## ordered Mg₀.₅Hg₀.₅Te₀.₂₅Se₀.₇₅ in #42
PET-MAD-S 1.6 (machine-learned potential) results
bulk modulus: 44 GPa

## HfRu2In in Fm-3m
r²SCAN results
density of states within about 0.2 eV of the Fermi level: 0.973 states/eV per atom
mean Fermi velocity: 3.038 10⁵ m/s
Drude plasma energy (mean over directions): 4.160 eV
resistivity times mean free path, ρλ (mean over directions): 10.39 10⁻¹⁶ Ω m²

## SnC in P3m1, +2.4% biaxial strain in the (0001) plane
GGA-PBEsol results
energy relative to the unstrained cell: 17.81 meV/atom
mean in-plane stress, positive in tension: 7.138 GPa

## common salt in #63
r²SCAN+rVV10 results
volume: 22.0 Å³ per atom
experiment: NaCl (Fm-3m): volume 21.99 Å³/atom (293 K, diffraction)

## Ca4Te3O in Pm-3m
SOGGA results
transverse speed of sound in a polycrystal: 2.618 km/s
elastic Debye temperature: 285.6 K

## FrCdICl2 in P4/mmm
PET-MAD-S 1.6 (machine-learned potential) results
remark: doubtful: the cell and its end members may not have kept one structure
energy of mixing from FrCdCl3 and FrCdI3 in the Pm-3m structure: 38.83 meV/atom

## BaPbTe₂ in #160
r²SCAN results
hole mass (harmonic mean over directions): 1.038 m_e

## cadmium monoxide in #87, +2.4% uniaxial strain along [100]
HSE results
remark: without LO-TO splitting
highest zone-center phonon frequency: 558 cm⁻¹
experiment: unstrained CdO (rocksalt, Fm-3m): highest zone-centre phonon 262 cm⁻¹ (infrared measurements)

## MnGa₂S₂Se₂ in #1
HSE results
lowest optical phonon at the zone centre (negative if imaginary): 85.19 cm⁻¹

## hafnium germanate in #141
GGA-PBEsol results
bulk modulus: 213 GPa
experiment: HfGeO4 (I41/a): bulk modulus 242 GPa (high-pressure angle-dispersive powder X-ray diffraction)

## RbKHgO2 in I4mm
revTPSS results
remark: doubtful: it includes the strain energy of another functional's geometry
formation energy: -1.01 eV per atom

## BaSrAsI in R3m, on the lattice of BaSrSbI
LDA results
calculated band gap: 1.33 eV

## Mg₃Pd₄In₂ in #164
GGA-PBEsol results
lowest optical phonon at the zone centre (negative if imaginary): 54.87 cm⁻¹
resistivity from phonons at 300 K (in the basal plane): 8.968 μΩ cm
resistivity from phonons at 300 K (along c): 16.96 μΩ cm
electron-phonon coupling constant λ: 0.405
electrons' mean free path at 300 K: 11.27 nm

## eta-trimanganese dinitride, +3% biaxial strain in the (001) plane, other dimensions held
TM results
net magnetic moment: 0.00 μB per atom

## HfAu5 in P-62m
PET-OMat-S (machine-learned potential) results
elastic constant C44: 21.51 GPa
Poisson's ratio (Hill average): 0.384
longitudinal speed of sound in a polycrystal: 3.238 km/s
transverse speed of sound in a polycrystal: 1.404 km/s
elastic Debye temperature: 179.6 K

## LuB in #11
PET-OMAD-S (machine-learned potential) results
volume: 15.7 Å³ per atom

## CdAlBiTe in Cm
HSE results
calculated band gap: 0.60 eV

## Hf₄GeC₃ in #221
r²SCAN results
density of states within about 0.4 eV of the Fermi level: 0.140 states/eV per atom
shear modulus (Hill average): 145.7 GPa
Young's modulus (Hill average): 352.2 GPa
highest zone-centre vibration of the computed cell: 453.3 cm⁻¹
energy of mixing from HfC and HfGe in the Fm-3m structure: 403.3 meV/atom
Poisson's ratio (Hill average): 0.209

## V₄Cr in #166
HSE results
density of states within about 0.2 eV of the Fermi level: 0.915 states/eV per atom
elastic constant C11: 149.3 GPa
elastic constant C12: 294.1 GPa
elastic constant C13: 204.3 GPa
elastic constant C33: 284.3 GPa
elastic constant C44: 69.04 GPa

## HfPtSSe3 in P3m1, at 3 GPa
r²SCAN+D3(BJ) results
remark: doubtful: the gap is so narrow that the bands may be crossed or inverted
calculated smallest direct gap: 0.979 eV

## TaMo3 in Immm
r²SCAN results
volume: 16.1 Å³ per atom

## GaAl2BAs4 in P3m1
GGA-PBEsol results
remark: doubtful: the gap is so narrow that the bands may be inverted
hole mass (harmonic mean over directions): 0.164 m_e

## LaNi3Zn2 in Cmmm
GGA-PBEsol results
bulk modulus: 124 GPa

## ordered Mg₀.₄Cd₀.₆Se in #166, +5.4% shear strain between [1-100] and [11-20]
GGA-PBEsol results
lowest optical phonon at the zone centre (negative if imaginary): 24.60 cm⁻¹

## InAlS2 in Ima2
r²SCAN+D3(BJ) results
mean electronic relative permittivity: 7.611
long-wavelength refractive index (mean over directions): 2.759

## Ni₂AgSn in #63
LDA results
density of states within about 0.2 eV of the Fermi level: 0.553 states/eV per atom

## Ba2NiLi in R3m
r²SCAN results
remark: without LO-TO splitting
highest zone-center phonon frequency: 313 cm⁻¹

## Ag2ZnPbS4 in I-4, -0.5% biaxial strain in the (001) plane
PET-OMat-S (machine-learned potential) results
energy relative to the unstrained cell: 0.191 meV/atom
mean in-plane stress, positive in tension: -0.247 GPa

## SnZr₂S₂Se₄ in #5
r²SCAN+rVV10 results
remark: doubtful: the gap is so narrow that the bands may be inverted
mean electron effective mass: 0.46 electron masses

## ordered CdS₀.₂Te₀.₈ in #82
LDA results
volume: 31.5 Å³ per atom

## CaVZnF₆ in #149, on the lattice of SrVZnF6
r²SCAN+D3(BJ) results
largest spin moment on one atom: 2.460 μB

## Sc₄CS₂ in #65
r²SCAN results
density: 3.297 g/cm³
mean distance to the nearest neighbour: 2.370 Å
lattice constant a: 7.228 Å
lattice constant b: 10.11 Å
lattice constant c: 3.529 Å
mean distance from the Sc site to its first shell of neighbours: 2.467 Å